Computed values

As measured, LuVO4 (I41/amd) has an optical gap of 3.76 eV (at an unstated temperature, by optical absorption, on a single crystal). GGA-PBEsol predicts that scheelite lutetium orthovanadate (+0.8% (001) biaxial strain) has a computed bandgap energy of 2.49 eV.
r²SCAN gives VRh (Cmmm) a computed bandgap energy of 0.00 eV.
MVS predicts that Mn$_{2}$SnSe$_{4}$ (I-42m) has a computed bandgap energy of 1.59 eV.
LDA gives Ag2Cr2TiSe6 (P-31m) a computed bandgap energy of 0.00 eV.